With MACE-MPA-0+D3(BJ) (machine-learned potential), we obtain for platinum disulphide (PtS2) [P-3m1, trigonal] (under uniaxial strain of -1.5% in the [11-20] direction) (remark: doubtful: it relaxed to a cell whose proportions differ from the given one's by over 8%) a V/N of 18.3 Å^3/atom. In experiments on unstrained PtS2 (P-3m1), the volume is 18.26 Å³/atom (diffraction).